DFT results

Task: estimate the r2SCAN result for AgAlS2 (Pna21).
Answer: mean atomic volume 21.3 A^3/atom
Experiment gives AgAlS2 (P3m1) a volume of 18.14 Å³/atom (diffraction).

Q: What does r2SCAN give for Pt2RhSc (P4/mmm) (with the lattice vectors of ScRhAu2)?
A: The resistivity–mean free path product in the basal plane is 7.985 10⁻¹⁶ Ω m² and the bulk resistivity × MFP, c direction is 7.833 10⁻¹⁶ Ω m².

Task: estimate the mBEEF result for Ga2Ge2Mg (I4/mmm).
Answer: N(E) within ~0.2 eV of EF 0.350 states/eV per atom

Task: estimate the r2SCAN+D3(BJ) result for CF2Sc2 (R-3m) ((0001) biaxial strain, ε∥ = +2.25%, ε⊥ = 0) (remark: without LO-TO splitting).
Answer: highest-frequency Γ mode without LO–TO splitting 656 cm-1

Q: What does PBEsol give for MgTaCo2 (P4/mmm) (-0.8% biaxial strain in the (001) plane)?
A: The mean atomic volume is 13.7 A^3/atom.

Q: What does r2SCAN+D3(BJ)-ATM give for In3Li (Pm-3m) (with the lattice vectors of In3Ga)?
A: The orientationally averaged unscreened plasma frequency is 8.799 eV and the direction-averaged ρλ is 8.832 10⁻¹⁶ Ω m².

Task: estimate the HSE06 result for Rh3Y2Zr (P-3m1).
Answer: mean atomic volume 19.0 A^3/atom

Task: estimate the PET-OMAD-S (machine-learned potential) result for Mg2In3AlO8 (R-3m).
Answer: lowest optical-branch frequency at the BZ center (negative for an imaginary mode) 84.52 cm-1, lattice thermal conductivity (κxx + κyy + κzz)/3 at 300 K 15.90 W m-1 K-1, κL perpendicular to c at 300 K 15.51 W m-1 K-1, phonon thermal conductivity along the c-axis at 300 K 16.68 W m-1 K-1 and mean phonon thermal conductivity κph at 300 K, excluding phonon-isotope scattering 15.97 W m-1 K-1

Q: What does LDA give for GeHfO8Sn2 (Immm)?
A: The harmonic average of the effective mass of holes over crystal directions is 1.593 m₀.

Q: What does HSE06 give for Cd2Pt3 (P-3m1) (remark: without LO-TO splitting)?
A: The highest-frequency Γ mode without LO–TO splitting is 185 cm-1.

Task: estimate the r2SCAN result for Cr2Sn (I4/mmm).
Answer: C13 139.7 GPa, C33 289.8 GPa, C44 94.91 GPa, Poisson's ratio νH in the Hill approximation 0.288, polycrystalline longitudinal elastic wave velocity vl 6.003 km s⁻¹ and polycrystalline transverse sound velocity 3.274 km s⁻¹

Q: What does PBEsol give for Ba2S2Te2Zr (I4/mmm)?
A: The enthalpy of formation is -1.77 eV per atom.

Task: estimate the MACE-MPA-0 (machine-learned potential) result for PbS2Sn (R-3m).
Answer: enthalpy of formation -0.47 eV per atom

Q: What does HLE16 give for Ag2BiLuTe4 (P2/m)?
A: The harmonic average of the effective mass of holes over crystal directions is 0.270 m₀.

Q: What does HISS give for Be2Cd3Te6Zn (P1)?
A: The calculated VBM–CBM gap is 2.74 eV.

Q: What does r2SCAN0+SOC give for Ba2O6SbTl (I4/m)?
A: The calculated VBM–CBM gap is 2.50 eV.

Task: estimate the PBEsol result for CuAu-ordered AgInSe2 (P-4m2).
Answer: Hill shear modulus 14.27 GPa, VRH-averaged elastic modulus E 39.38 GPa, C11 78.37 GPa, C12 35.47 GPa, C13 48.73 GPa and C33 67.69 GPa

Q: What does r2SCAN give for Au2K6SSe3 (R3)?
A: The static k value is 6.4.

Task: estimate the rVV10 result for HfI6V (C2/m) ((0001) biaxial strain, ε∥ = +1.5%, ε⊥ = 0).
Answer: net spin moment 0.00 Bohr magnetons per atom

Task: estimate the HSE06 result for PbSSe2TeZn3 (Cm).
Answer: crystal density 5.710 g/cm^3, average nearest-neighbour interatomic distance 2.510 Å, a-axis length 8.154 Å, cell length b 8.561 Å, unit-cell edge length c 6.059 Å and cell angle beta (conventional cell) 97.53 °

Q: What does PBEsol give for Ru3Sc2Si3Zr (Amm2)?
A: The lowest optical-branch frequency at the BZ center (negative for an imaginary mode) is 143.6 cm-1, the total EPC strength λ is 0.372 and the 300 K electron mean free path is 4.561 nm.

Task: estimate the PBEsol result for AgCo2Ti3 (P4/mmm).
Answer: N(E) within ~0.4 eV of EF 1.136 states/eV per atom, spin polarization near the Fermi level 13.75 %, maximum zone-centre vibrational frequency of the computational cell 322.2 cm-1 and largest on-site spin moment 0.651 μB

Q: What does mBJ give for Cd2Zn3Se5 (R3m)?
A: The calculated minimum vertical band gap is 2.112 eV.

Q: What does DSH give for Zr3SSe5 (P3m1) (-1% biaxial strain in the (0001) plane)?
A: The calculated minimum vertical band gap is 1.804 eV.

Q: What does PBE0-1/3+SOC give for CdSnTe4Tl2 (I-42m)?
A: The calculated minimum vertical band gap is 1.401 eV.

Q: What does PBEsol give for Sc2Y3AlN6 (Cmmm) (remark: doubtful: the gap is so narrow that the bands may be crossed or inverted)?
A: The calculated minimum vertical band gap is 0.349 eV.

Task: estimate the optB88-vdW result for MgSc2Ta (Cmmm).
Answer: N(E) within ~0.2 eV of EF 1.151 states/eV per atom and mean Fermi speed 2.408 10⁵ m/s

Task: estimate the GAM result for BeHgMgTe3 (Imm2).
Answer: lowest optical-branch frequency at the BZ center (negative for an imaginary mode) 25.73 cm-1

Q: What does PBEsol give for BiGa2Ir4Nb4Sb (I-4)?
A: The C13 is 146.0 GPa, the C33 is 263.9 GPa, the C44 is 77.65 GPa, the Poisson's ratio νH in the Hill approximation is 0.332, the polycrystalline longitudinal elastic wave velocity vl is 4.876 km s⁻¹ and the polycrystalline transverse sound velocity is 2.443 km s⁻¹.

Task: estimate the HSE06 result for Al5AsP4 (I-4).
Answer: calculated minimum vertical band gap 2.690 eV

Task: estimate the PBEsol result for SnGe3Si2N8 (R-3m).
Answer: lowest optical-branch frequency at the BZ center (negative for an imaginary mode) 116.8 cm-1

Task: estimate the r2SCAN result for AsCrF6 (R-3).
Answer: conduction-band effective mass 1.03 m₀